| compound | space group | case | theory | remark | result | experimental value |
|---|---|---|---|---|---|---|
| cubic Pt<sub>4</sub>ZrSr | F-43m | -0.75% equibiaxial strain in (110) | PBEsol | - | average DOS within approximately ±0.2 eV of the Fermi level 0.478 states/eV per atom; energy relative to the unstrained structure 1.706 meV per atom; average in-plane normal stress (+ tensile, − compressive) -2.083 GPa | - |
| tetragonal GaAgY<sub>2</sub> | P4/mmm | under an applied pressure of 6 GPa | PBE | - | average DOS within approximately ±0.2 eV of the Fermi level 0.647 states/eV per atom | - |
| 1T-TiSe<sub>2</sub> | P-3m1 | under an applied pressure of 1.5 GPa | r2SCAN+rVV10 | - | average DOS within approximately ±0.2 eV of the Fermi level 0.215 states/eV per atom; mean magnitude of the group velocity on the Fermi surface 3.573 10⁵ m/s | - |
| hexagonal Ta<sub>2</sub>N | P-31m | - | PBE | - | average DOS within approximately ±0.2 eV of the Fermi level 0.334 states/eV per atom | - |
| cubic PtCo | Pm-3m | - | PBEsol | - | average DOS within approximately ±0.2 eV of the Fermi level 1.680 states/eV per atom; spin polarization ratio near the Fermi energy -82.15 %; maximum spin magnetic moment on a single atom 1.920 μ_B; energy per atom referenced to the P4/mmm structure 194.7 meV per atom | PtCo (P4/mmm): ordered moment 1.7 μB (powder, for Co, neutron diffraction) |
| In3GaSe4 | Cmmm | +3% uniaxial strain along [001] | WC | - | average DOS within approximately ±0.2 eV of the Fermi level 0.385 states/eV per atom | - |
| CdCuO2 | P3m1 | +2.4% uniaxial strain along [0001] | rSCAN | - | average DOS within approximately ±0.2 eV of the Fermi level 0.443 states/eV per atom; spin polarization ratio near the Fermi energy -79.06 %; maximum spin magnetic moment on a single atom 0.624 μ_B | - |
| Tl2Sn2H5Br | P4/mmm | at 1 GPa | WC | doubtful | average DOS within approximately ±0.2 eV of the Fermi level 0.107 states/eV per atom | - |
| alpha-Fe | - | - | RPBE | - | average DOS within approximately ±0.2 eV of the Fermi level 0.998 states/eV per atom; mean magnitude of the group velocity on the Fermi surface 3.735 10⁵ m/s; spin polarization ratio near the Fermi energy 40.52 %; maximum spin magnetic moment on a single atom 2.304 μ_B | ordered moment 2.2 μB (for Fe, neutron scattering) |
| orthorhombic ordered PdIn<sub>0.5</sub>Al<sub>1.5</sub> | Fmm2 | -2% equibiaxial strain in (100) | PBEsol | - | average DOS within approximately ±0.2 eV of the Fermi level 0.392 states/eV per atom; average in-plane normal stress (+ tensile, − compressive) -2.906 GPa | - |
| Pt2Mo-type Ni<sub>2</sub>Mo | - | +2% equibiaxial strain in (001) | PBEsol | - | average DOS within approximately ±0.2 eV of the Fermi level 0.724 states/eV per atom; mean magnitude of the group velocity on the Fermi surface 3.920 10⁵ m/s; energy relative to the unstrained structure 13.38 meV per atom; average in-plane normal stress (+ tensile, − compressive) 9.026 GPa | - |
| orthorhombic NiCuRu<sub>2</sub> | Pmmm | +3% equibiaxial strain in (001) | PW91 | - | average DOS within approximately ±0.2 eV of the Fermi level 1.092 states/eV per atom; mean magnitude of the group velocity on the Fermi surface 3.466 10⁵ m/s | - |